NaCrSSe (R3m) by PET-OMat-S (machine-learned potential) -> elastic constant C44 24.98 GPa, Poisson's ratio (Hill average) 0.253, longitudinal speed of sound in a polycrystal 4.885 km/s, transverse speed of sound in a polycrystal 2.808 km/s, elastic Debye temperature 344.6 K
KLaHfO₄ (P4/nmm) by MACE-MPA-0 (machine-learned potential) -> elastic constant C44 29.91 GPa, Poisson's ratio (Hill average) 0.284, longitudinal speed of sound in a polycrystal 4.585 km/s, transverse speed of sound in a polycrystal 2.517 km/s, elastic Debye temperature 330.4 K
Pb₂TiCrO₆ (P4/mmm) by PET-OMat-S (machine-learned potential) -> elastic constant C44 93.63 GPa
Ag₂PbAsI (P3m1) by MACE-MPA-0 (machine-learned potential) -> elastic constant C44 7.93 GPa, Poisson's ratio (Hill average) 0.356, longitudinal speed of sound in a polycrystal 2.440 km/s, transverse speed of sound in a polycrystal 1.153 km/s, elastic Debye temperature 125.1 K
rhombohedral Bi2Se3 (R-3m) by GFN1-xTB (tight binding) -> elastic constant C44 16.03 GPa, Poisson's ratio (Hill average) 0.331
hexagonal vanadium diboride by PET-MAD-S 1.6 (machine-learned potential) -> elastic constant C44 215.6 GPa, Poisson's ratio (Hill average) 0.128, longitudinal speed of sound in a polycrystal 10.39 km/s, transverse speed of sound in a polycrystal 6.785 km/s, elastic Debye temperature 1120 K [lab value: Debye temperature = 810 K (calorimetric, low temperature, acoustic modes only convention, low-temperature heat capacity)]
Co₂NiAg (R3m) by MACE-MPA-0 (machine-learned potential) -> elastic constant C44 50.80 GPa, Poisson's ratio (Hill average) 0.314, longitudinal speed of sound in a polycrystal 5.122 km/s, transverse speed of sound in a polycrystal 2.670 km/s, elastic Debye temperature 379.7 K
ScGa (Pm-3m) by r2SCAN -> elastic constant C44 73.37 GPa, Poisson's ratio (Hill average) 0.315
rock-salt tin antimonide by optB86b-vdW -> elastic constant C44 15.34 GPa, Poisson's ratio (Hill average) 0.292, longitudinal speed of sound in a polycrystal 3.620 km/s, transverse speed of sound in a polycrystal 1.960 km/s, elastic Debye temperature 211.7 K [lab value: SnSb (rhombohedral, incommensurately modulated superlattice, R-3m): Debye temperature = 208 K (calorimetric, specific heat)]
ordered Hg₀.₈Zn₀.₂Se₀.₂Te₀.₈ (I-4) by SevenNet-l3i5 (machine-learned potential) -> elastic constant C44 19.92 GPa, Poisson's ratio (Hill average) 0.339, longitudinal speed of sound in a polycrystal 2.784 km/s, transverse speed of sound in a polycrystal 1.374 km/s, elastic Debye temperature 141.7 K
GaAlBi2 (P-4m2) by r2SCAN+rVV10 (remark: doubtful) -> elastic constant C44 25.60 GPa, Poisson's ratio (Hill average) 0.301, longitudinal speed of sound in a polycrystal 3.303 km/s, transverse speed of sound in a polycrystal 1.761 km/s, elastic Debye temperature 185.0 K
CuAu-I ordered In₀.₅Ga₀.₅As by vdW-DF (remark: doubtful) -> elastic constant C44 35.56 GPa, Poisson's ratio (Hill average) 0.256, Vickers hardness (empirical estimate) 4.101 GPa, longitudinal speed of sound in a polycrystal 4.124 km/s, transverse speed of sound in a polycrystal 2.364 km/s, elastic Debye temperature 255.8 K
LaAg3Si2 (P6/mmm) by MACE-MPA-0 (machine-learned potential) -> elastic constant C44 33.71 GPa
Mg2ZnN2 (I4/mmm) by PET-OMat-S (machine-learned potential) -> elastic constant C44 35.29 GPa
HgGeBi₂ (P3m1) by PET-MAD-S 1.6 (machine-learned potential) -> elastic constant C44 7.40 GPa, Poisson's ratio (Hill average) 0.406, longitudinal speed of sound in a polycrystal 2.485 km/s, transverse speed of sound in a polycrystal 0.989 km/s, elastic Debye temperature 101.1 K
antimony tritelluride (R-3m) by SevenNet-l3i5+D3(BJ) (machine-learned potential) -> elastic constant C44 26.03 GPa